DFT results

Within WC, ZnTe in F-43m (-1.5% biaxial strain in the (001) plane) is found to have an average volume per atom of 27.6 Å^3/atom. In experiments on unstrained ZnTe (F-43m), the volume is 28.22 Å³/atom (diffraction).
CrCsP2Se7 in #5 (uniaxial strain ε = +1% along [100]) was studied in PBE, where its maximum local spin moment equals 2.847 Bohr magnetons, its total energy per atom referenced to zero strain equals 0.431 meV atom⁻¹ and its uniaxial tensile stress (negative in compression) equals 0.438 GPa.